Formula & Symmetry & System & experiment & Method & Result \\
\hline
ordered Sn0.5Ge0.5(011) surface & P21/m & - & - & r2SCAN meta-GGA & work function φ 4.50 eV \\
Cd3SeS2 & Cmc21 & - & - & r2SCAN+rVV10 & mean atomic volume 26.1 Å3/atom \\
Ti2RuO5 & Pmn21 & - & - & r2SCAN+U & mean atomic volume 10.8 Å3/atom \\
ScAsO4 & I41/a & - & - & r2SCAN meta-GGA & E_form -2.46 eV/atom \\
Fe2O3 & Imma & - & Fe2O3 (corundum type (alpha), R-3c): bulk modulus = 202.7 GPa (ceramic, ultrasonic) & r2SCAN+U & bulk modulus K 170 GPa \\
Cr3IrS6 & R-3 & - & - & HSE06 hybrid DFT & computed lowest direct bandgap 1.66 eV \\
Hg3(BH4)2Te2 & P1 & - & - & r2SCAN+rVV10 & net magnetization 0.00 μB/atom \\
Fe3AsO6 & Cm & - & - & r2SCAN+U & volumetric mass density 3.74 g cm⁻³; energy above the lowest-energy combination of other phases 196 meV atom⁻¹ \\
Ti4ON4(110) surface & I4/m & - & - & r2SCAN meta-GGA & work function φ 3.62 eV \\
WNF & P-3 & - & - & r2SCAN meta-GGA & mean atomic volume 11.9 Å3/atom \\
V5Mn2Zn3 & P4/mmm & - & - & r2SCAN meta-GGA & mean atomic volume 13.8 Å3/atom \\
TaAu2 & I4/mmm & - & - & r2SCAN meta-GGA & bulk modulus K 182 GPa \\
LaFe4Al8 & P1 & - & - & r2SCAN meta-GGA & maximum atomic magnetic moment μ_max 2.93 μB \\
LiSc2O2N & P-3m1 & - & - & AFQMC on cohesion (against r2SCAN+rVV10) & AFQMC correction to E_coh -0.20 eV/atom \\
MgHfMn2 & P1 & - & - & r2SCAN meta-GGA & E_form -0.11 eV/atom \\
K3Ti3N5 & Cmc21 & start: r²SCAN & - & G0W0 from r2SCAN & minimum direct G0W0 band gap (r2SCAN starting point) 3.29 eV; direct QP gap minus fundamental QP gap (G_0W_0 from r2SCAN) 0.10 eV \\